HSE06@PBE predicts that a sheet of BN in Fmm2 (5 layers) has an electron affinity of 1.1 eV. When BN (cubic, F-43m) is measured, the electron affinity is -0.3 eV.
DFT (PBE) predicts that KLiTa2O6 in R3 has a density of 6.486 g/cm³, a mean distance to the nearest neighbour of 2.024 Å, a lattice constant a of 5.632 Å, a lattice constant c of 14.09 Å and a mean distance from Ta to its 3 nearest neighbours of 1.927 Å.
DFT (PBEsol) predicts that a neutral Fe_Al center in L21 CrFe2Al (32-atom cell) (remark: doubtful) has a mean outward shift of the defect site's first shell of neighbours of -0.023 Å and a largest shift of a host atom of 0.056 Å.
DFT (PBE) predicts that BaSrAl8 in C2/m, No. 12 has a lattice constant a of 6.387 Å, a lattice constant b of 11.29 Å and a lattice constant c of 6.385 Å.
DFT (LDA) predicts that a 2D sheet of PtZnO2 in P4/nmm, No. 129 (2 layers) has an ionization potential of 6.0 eV.
DFT (LDA) gives a 2D sheet of iron monoselenide in P4/nmm, No. 129 (2 layers) (remark: doubtful) a work function of 4.6 eV. Measurements on FeSe (P4/nmm) find a work function of 5.05 eV (on the (001) face, by laser photoemission, on a cleaved crystal).
DFT (LDA) predicts that a 2D sheet of Sc2Ge2S5 in P-3m1, No. 164 (1 layer) (remark: doubtful: it includes the strain energy of another functional's geometry) has an energy of formation of -1.2 eV per atom.
revPBE+D3(BJ) gives a neutral V_As center in In2PAs in P-4m2, No. 115 (32-atom cell, from the pure elements) (remark: doubtful: it includes the strain energy of another functional's geometry) a defect formation energy of 2.4 eV.